{"compound": "rutile MnF₂", "method": "GGA-PBE", "density [g/cm³]": 3.815, "mean distance to the nearest neighbour [Å]": 2.119, "lattice constant a [Å]": 4.936, "lattice constant c [Å]": 3.320, "mean distance from the Mn site to its 6 nearest neighbours [Å]": 2.142, "lab value": "density 3.98 g/cm³ (given as specific gravity), a = 4.874, c = 3.311 Å (diffraction)"}
{"compound": "ordered Hg₀.₅Zn₀.₅Br₂", "system": "2D sheet, cell parameters taken from CdZnBr₄", "method": "GGA-PBE", "ionization potential [eV]": 6.62}
{"compound": "Ru₃VO₆", "space_group": "R3", "method": "CHGNet 0.3.0 (machine-learned potential)", "lowest optical phonon at the zone centre (negative if imaginary) [cm⁻¹]": 83.71}
{"compound": "WMo2", "space_group": "P-3m1", "system": "-1.5% uniaxial strain along [0001]", "method": "GGA-PBEsol", "mean transverse strain [%]": 0.474}
{"compound": "ordered Hg₀.₈Zn₀.₂Se", "space_group": "I4̄m2", "method": "PET-MAD-S 1.6 (machine-learned potential)", "energy of formation [eV per atom]": -0.37}
{"compound": "TiMo2Ni9", "space_group": "R3m", "system": "+1% uniaxial strain along [0001]", "method": "EAM (force field)", "volume [Å³ per atom]": 12.0}
{"compound": "ScBaPI₂", "space_group": "P6̄m2", "system": "under 6 GPa", "method": "rVV10", "lattice constant a [Å]": 4.211, "lattice constant c [Å]": 11.21, "density [g/cm³]": 4.508, "mean distance to the nearest neighbour [Å]": 2.960, "mean distance from the Sc site to its 3 nearest neighbours [Å]": 2.431}
{"compound": "thortveitite-type Lu₂Si₂O₇", "method": "GGA-PBEsol", "shear modulus (Hill average) [GPa]": 66.02, "Young's modulus (Hill average) [GPa]": 173.3, "Poisson's ratio (Hill average)": 0.312, "longitudinal speed of sound in a polycrystal [km/s]": 6.221, "transverse speed of sound in a polycrystal [km/s]": 3.249, "lab value": "Young's modulus 178 GPa"}
{"compound": "BaSr₂Sn₃O₉", "space_group": "P4/mmm", "method": "r²SCAN", "remark": "doubtful", "hole mass (harmonic mean over directions) [m_e]": 1.475}
{"compound": "Ga₄Al₂PAs₅", "space_group": "P3m1", "method": "MACE-MPA-0 (machine-learned potential)", "lowest optical phonon at the zone centre (negative if imaginary) [cm⁻¹]": 38.45}
{"compound": "Mg₄Bi₂O₉", "space_group": "P3̄c1", "method": "HSE", "theoretical band gap [eV]": 2.55}
{"compound": "Li₂SrSiO₄", "space_group": "P3₁21", "system": "sheared by +3.38% between the [112̄0] and [11̄00] axes", "method": "mBJ", "theoretical smallest direct gap [eV]": 7.374}
{"compound": "SnGe₂N₄", "space_group": "R3m", "method": "DFT-LDA", "mean electron mass [electron masses]": 0.12}
{"compound": "Ni₃Ag₂CuSn₂", "space_group": "Pmm2", "system": "+2% biaxial strain parallel to (001)", "method": "GGA-PBEsol", "theoretical band gap [eV]": 0.00}
{"compound": "MgCo₆Ge₆", "space_group": "P6/mmm", "method": "GGA-PBEsol", "energy of formation [eV per atom]": -0.32}
{"compound": "Al₄ZrC₄", "space_group": "P3̄m1", "system": "under 16 GPa", "method": "r²SCAN", "change in volume [%]": -7.221}
{"compound": "B20 CoSi", "space_group": "P213", "method": "PBE0", "theoretical smallest direct gap [eV]": 0.451}
{"compound": "VMoO5", "system": "sheet, -1% uniaxial strain in its plane, at right angles to a shortest lattice vector", "method": "r²SCAN", "ionization potential [eV]": 6.28}
{"compound": "LaAlO₃", "space_group": "P3m1", "method": "HSEsol", "theoretical smallest direct gap [eV]": 3.071, "lab value": "LaAlO3 (rhombohedral perovskite, R-3c): band gap 5.5 eV (single crystal, 300 K, VUV optical absorption)"}
{"compound": "NbW4MoC6", "space_group": "P-6m2", "method": "PET-MAD-S 1.6 (machine-learned potential)", "volume [Å³ per atom]": 10.7}
{"compound": "L12 Ni₃Fe", "method": "DFT-LDA", "net moment [μB per atom]": 1.15, "lab value": "saturation moment per atom 1.2 μB (Cu3Au type, ordered, approximate)"}
{"compound": "ordered W₀.₅Mo₀.₅", "space_group": "Cmmm", "method": "WC", "density of states within about 0.2 eV of the Fermi level [states/eV per atom]": 0.530, "mean Fermi velocity [10⁵ m/s]": 8.012}
{"compound": "Li₄Au₂SnPb", "space_group": "R3m", "method": "GGA-PBE", "density [g/cm³]": 8.530, "mean distance to the nearest neighbour [Å]": 2.814, "lattice constant a [Å]": 4.678, "lattice constant c [Å]": 23.04, "mean distance from the Sn site to its 8 nearest neighbours [Å]": 2.844}
{"compound": "In₃SbP₂", "space_group": "I4̄m2", "system": "-1.5% equibiaxial strain in (110), other strain components zero", "method": "WC", "lowest optical phonon at the zone centre (negative if imaginary) [cm⁻¹]": 32.33}